Calculated properties

crystal & space group & case & theory & remark & volume [Å³/atom] & experiment \\
\hline
orthorhombic VNbO4 (vanadium niobium oxide) & Cmmm, No. 65 & - & r²SCAN & - & 11.0 & - \\
orthorhombic Ga2PAs & Pmc2_1, No. 26 & +2.4% uniaxial strain along [010] & MACE-MPA-0 (machine-learned potential) & - & 22.6 & - \\
TaSi3C4 & Pm & at 3 GPa & GGA-PBEsol & - & 11.7 & - \\
trigonal AuSb2GaSe5 & P3m1, No. 156 & - & optB88-vdW & - & 25.1 & - \\
rhombohedral SnSiC2 & R3m, No. 160 & - & PBEsol+D3 & - & 13.1 & - \\
Mg3CdF8 & P2/m & - & GGA-PBE & - & 12.7 & - \\
orthorhombic intermetallic AlCu & Pmmn, No. 59 & +3.6% biaxial strain in the (010) plane & EAM (force field) & doubtful: it relaxed to a cell whose proportions differ from the given one's by over 8% & 14.7 & unstrained AlCu (C2/m): volume = 14.03 Å³/atom (diffraction) \\
tetragonal Sn3PbSe2Te2 & I4/mmm, No. 139 & - & PBE+SOC & - & 30.9 & - \\
rhombohedral Zn5S3Se2 & R3m, No. 160 & at 2 GPa & r²SCAN+D3(BJ)-ATM & - & 20.1 & - \\
trigonal SnZn5S3Se3 & P3m1, No. 156 & - & GGA-PBE & - & 23.7 & - \\
tetragonal intermetallic CuInSn & I4mm, No. 107 & at 1 GPa & GGA-PBE & - & 21.1 & - \\
GaSb (gallium antimonide) & - & - & TPSS & - & 29.4 & - \\